Calculated properties

Within isotropic Eliashberg theory in PBEsol, C14 Laves phase ScTc2 [P63/mmc] is found to have an isotropic Eliashberg Tc of 18.4 K. As measured, it has a superconducting temperature of 10.9 K. Within Eliashberg theory (on r²SCAN's linear response, with PBEsol's spin-orbit correction), HfNb₃Zn [P4mm, no. 99] (spin-orbit: if heavy) is found to have an isotropic Eliashberg Tc of 7.5 K, a r2SCAN superconducting critical temperature from the anisotropic Eliashberg equations with any spin–orbit coupling (SOC) correction applied of 7.8 K, a λep of 0.91, an α²F-weighted log-average phonon energy from r2SCAN, including any correction for SOC of 13.3 meV, a r2SCAN electronic specific heat coefficient γ, including any spin-orbit correction of 20.53 mJ/(mol K²) and a London magnetic penetration depth of the defect-free crystal (r2SCAN plus any SOC correction) of 57 nm. Within isotropic Eliashberg theory in r²SCAN, Pd₂GeAs [Pmn2₁, no. 31] is found to have an isotropic Eliashberg Tc of 1.6 K. Be3Ti4N6 [R3m] was studied in isotropic Eliashberg theory in PBEsol, where its isotropic Eliashberg Tc equals 2.3 K. Within isotropic Eliashberg theory in r²SCAN, ZrNbN [P4/mmm, no. 123] (spin-orbit: if heavy) is found to have an isotropic Eliashberg Tc of 4.9 K. Within isotropic Eliashberg theory in r²SCAN, Ti₃C₂N [Immm, no. 71] is found to have an isotropic Eliashberg Tc of 0.5 K. Within isotropic Eliashberg theory in r²SCAN, ScTi₄N₅ [R3̄m, no. 166] is found to have an isotropic Eliashberg Tc of 8.5 K. Within isotropic Eliashberg theory in r²SCAN, Ag₃GaAl₅ [P3m1, no. 156] (spin-orbit: if heavy) is found to have an isotropic Eliashberg Tc of 0.9 K. Within isotropic Eliashberg theory in r²SCAN, ScMo₂ [P6₃/mmc, no. 194] is found to have an isotropic Eliashberg Tc of 5.0 K. Y₃C₂Cl₂ [R3̄m, no. 166] (spin-orbit: if heavy) was studied in isotropic Eliashberg theory in r²SCAN, where its isotropic Eliashberg Tc equals 0.0 K. Within isotropic Eliashberg theory in r²SCAN, InAs2Se2 [R-3m] (spin-orbit: if heavy) is found to have an isotropic Eliashberg Tc of 1.2 K. Within isotropic Eliashberg theory in r²SCAN, RuCu7H6 [Fm-3m] (spin-orbit: if heavy) is found to have an isotropic Eliashberg Tc of 6.4 K. Within isotropic Eliashberg theory in r²SCAN, Na₂LiMgB₆C₆ [Cm, no. 8] is found to have an isotropic Eliashberg Tc of 31.4 K. Within isotropic Eliashberg theory in r²SCAN, Ti2InB2 [P-6m2] is found to have an isotropic Eliashberg Tc of 0.0 K. Within isotropic Eliashberg theory in r²SCAN, Sc8AsSe7 [Fm-3m] is found to have an isotropic Eliashberg Tc of 2.0 K. Nb₂BC [Cmcm, no. 63] (spin-orbit: if heavy) was studied in isotropic Eliashberg theory in r²SCAN, where its isotropic Eliashberg Tc equals 4.3 K. Within isotropic Eliashberg theory in r²SCAN, Ti5ON4 [R-3m] (spin-orbit: if heavy) is found to have an isotropic Eliashberg Tc of 24.0 K. Ti₂Nb₂C₃Cl₂ [P3̄m1, no. 164] (spin-orbit: if heavy) was studied in isotropic Eliashberg theory in r²SCAN, where its isotropic Eliashberg Tc equals 8.5 K. Within isotropic Eliashberg theory in r²SCAN, Ti4Nb2GaAlH2 [C2] (spin-orbit: if heavy) is found to have an isotropic Eliashberg Tc of 2.2 K. Ti₂Nb₂W₂Zn [I4/mmm, no. 139] (spin-orbit: if heavy) was studied in Eliashberg theory (on r²SCAN's linear response, with PBEsol's spin-orbit correction), where its isotropic Eliashberg Tc equals 1.6 K, its r2SCAN superconducting critical temperature from the anisotropic Eliashberg equations with any spin–orbit coupling (SOC) correction applied equals 2.0 K, its λep equals 0.54, its α²F-weighted log-average phonon energy from r2SCAN, including any correction for SOC equals 16.5 meV, its r2SCAN electronic specific heat coefficient γ, including any spin-orbit correction equals 21.29 mJ/(mol K²) and its London magnetic penetration depth of the defect-free crystal (r2SCAN plus any SOC correction) equals 57 nm. Hf₂Ti₃NbN₆ [C2/m, no. 12] was studied in isotropic Eliashberg theory in PBEsol, where its isotropic Eliashberg Tc equals 14.8 K. Pd₆PH₃ [P4mm, no. 99] (spin-orbit: if heavy) was studied in isotropic Eliashberg theory in r²SCAN, where its isotropic Eliashberg Tc equals 5.5 K. Sc₄ZrP₅ [P6₃/mmc, no. 194] (spin-orbit: if heavy) was studied in isotropic Eliashberg theory in r²SCAN, where its isotropic Eliashberg Tc equals 8.0 K. Within isotropic Eliashberg theory in PBEsol, Zr3Al2 [P42/mnm] is found to have an isotropic Eliashberg Tc of 6.7 K.